{"compound": "yttrium manganese sulfide Y2MnS4", "space_group": "I4_1/amd", "method": "mBEEF", "calculated largest Eg near the Fermi energy [eV]": 1.660, "calculated highest occupied to lowest unoccupied eigenvalue gap [eV]": 1.660}
{"compound": "magnesium cadmium mercury selenide MgCd2HgSe4", "space_group": "I-42m", "system": "Zn on the Hg site (ZnHg), 1/5 substitution", "method": "B3LYP", "calculated largest Eg near the Fermi energy [eV]": 1.914, "calculated highest occupied to lowest unoccupied eigenvalue gap [eV]": 1.914}
{"compound": "KBi2SbO6", "space_group": "R3", "system": "P on the Sb site (PSb), 1/4 substitution", "method": "HISS", "remark": "doubtful: the cells may differ in a second way, such as a distortion that only some of them made, so their differences needn't come from the stated change", "calculated largest Eg near the Fermi energy [eV]": 4.657, "calculated highest occupied to lowest unoccupied eigenvalue gap [eV]": 4.657}
{"compound": "BaWO4 (barium tungstate)", "space_group": "C2/c", "system": "Ge on the O site (GeO), 1/16 substitution", "method": "DD-RSH-CAM", "remark": "doubtful: the cells may differ in a second way, such as a distortion that only some of them made, so their differences needn't come from the stated change", "calculated largest Eg near the Fermi energy [eV]": 3.102, "calculated highest occupied to lowest unoccupied eigenvalue gap [eV]": 3.102}
{"compound": "2H-YCuO2", "space_group": "P63/mmc", "system": "La substituting for Y, 1 in 8", "experimental value": "undoped YCuO2 (phase not stated): optical gap = 3.5 eV", "method": "r2SCANh", "calculated largest Eg near the Fermi energy [eV]": 3.610, "calculated highest occupied to lowest unoccupied eigenvalue gap [eV]": 3.610}
{"compound": "Sc2S3 (scandium(III) sulfide)", "space_group": "R-3", "system": "Ti on the Sc site (TiSc) (site 1 of 3), 1/12 substitution", "experimental value": "undoped Sc2S3 (Fddd): band gap = 2.8 eV", "method": "v2-sregTM", "remark": "doubtful", "calculated largest Eg near the Fermi energy [eV]": 0.814}
{"compound": "Cu2Al2SSe3", "space_group": "C2", "system": "As substituting for Se (site 2 of 2), 1 in 18", "method": "HSE", "calculated largest Eg near the Fermi energy [eV]": 2.125, "calculated highest occupied to lowest unoccupied eigenvalue gap [eV]": 0.000}
{"compound": "Rb2H2SeO2Cl4", "space_group": "Cmc21", "system": "neutral H vacancy (site 1 of 2), 44-atom cell", "method": "HSE", "calculated largest Eg near the Fermi energy [eV]": 2.995, "calculated highest occupied to lowest unoccupied eigenvalue gap [eV]": 2.995, "total spin moment per cell [Bohr magnetons]": 1, "highest spin magnetic moment among all atomic sites [Bohr magnetons]": 0.343}
{"compound": "BaPdI4O12", "space_group": "P1", "experimental value": "band gap = 1.97 eV (UV-vis diffuse reflectance)", "method": "DD-RSH-CAM", "calculated largest Eg near the Fermi energy [eV]": 5.454, "calculated highest occupied to lowest unoccupied eigenvalue gap [eV]": 5.454}
{"compound": "åkermanite-type Ba2CoGe2O7", "system": "neutral antisite Co on the Ge sublattice (CoGe), periodic cell with 24 atoms", "method": "HSE", "remark": "doubtful", "calculated largest Eg near the Fermi energy [eV]": 0.863}
{"compound": "rhombohedral potassium niobate", "method": "HISS", "calculated largest Eg near the Fermi energy [eV]": 4.218, "calculated highest occupied to lowest unoccupied eigenvalue gap [eV]": 4.218}
{"compound": "Li2MgGeS4", "space_group": "I-4", "system": "Ga substituting for Ge, 1 in 5", "method": "HSE", "calculated largest Eg near the Fermi energy [eV]": 3.936, "calculated highest occupied to lowest unoccupied eigenvalue gap [eV]": 0.000}